Computed values

DFT-r2SCAN run on cubic TlBi (space group Pm-3m) finished: ΔH_f = 0.12 eV/atom
DFT-r2SCAN run on EuCuAs (space group I41md) finished: highest magnetic moment on any atom = 6.79 μ_B, saturation magnetization = 1.30 T, magnitude of the spin polarisation P at the Fermi energy = 100 %, energy change from FM to the most stable non-FM ordering = 24 meV per magnetic atom; vs measured: EuCuAs (hexagonal BeZrSi-type, P63/mmc): ordered moment = 6.95 μB (for Eu, 1.5 K, powder neutron diffraction), saturation moment per atom = 2.353 μB (single crystal, in a saturating field, 2 K, magnetometry)
DFT-r2SCAN run on monoclinic Ta5NbCN2 (space group Cm) finished: cell volume per atom = 13.5 Å3/atom
DFT-r2SCAN run on tetragonal LaMoRu4Ge3 (space group I4mm) finished: magnetic moment = 0.00 Bohr magnetons per atom
DFT-r2SCAN run on orthorhombic TlCuHfS3 (space group Cmcm) finished: cell volume per atom = 21.5 Å3/atom
DFT-PBE run on tetragonal Cr5CoB4 (space group P4/m) finished: ΔH_f = -0.42 eV/atom
PBEsol+DMFT at 600 K, paramagnetic run on trirutile-type nickel tantalate finished: highest DMFT-calculated instantaneous local moment along the quantization axis = 1.91 μ_B, largest long-lived local moment along one axis in paramagnetic DMFT = 1.9 μ_B, paramagnetic DFT+DMFT gap = 3.5 eV
DFT-r2SCAN run on SrSi (space group Pnma) finished: ΔH_f = -0.54 eV/atom; vs measured: SrSi (Cmcm): formation enthalpy = -103.4 kJ/mol (powder, 298 K, Knudsen effusion mass spectrometry and weight loss)
DFT-HSE06 run on trigonal BaAlGeH (space group P3m1) finished: theoretical E_gap = 1.21 eV
PBE force theorem, mean field run on tetragonal MnNi2Pt (space group P4/mmm), transition: Curie finished: Curie temperature T_C in the mean-field approximation (force theorem) = 877 K
r2SCAN+rVV10 run on tetragonal K2MnSnTe4 (space group I-42m) finished: ΔH_f = -0.79 eV/atom
DFT-r2SCAN run on tetragonal Mn6Fe3Ga (space group I41md) finished: cohesive energy = 3.61 eV/atom, electronic DOS g(E_F) = 0.701 per eV per atom
r2SCAN+rVV10 run on Cs2AgSbCl6 (space group P4mm) finished: crystal density = 3.90 g/cc, energy relative to competing phases = 27 meV/atom, cohesive energy = 3.10 eV/atom
DFT-PBE run on monoclinic CsLiF2 (space group C2/c) finished: magnetic moment = 0.00 Bohr magnetons per atom
r2SCAN+rVV10 run on orthorhombic bismuth monoselenide (space group Pnnm) finished: magnetic moment = 0.00 Bohr magnetons per atom
DFT-r2SCAN run on AlNbWO7 (space group R3) finished: crystal density = 3.56 g/cc, energy relative to competing phases = 53 meV/atom, cohesive energy = 6.51 eV/atom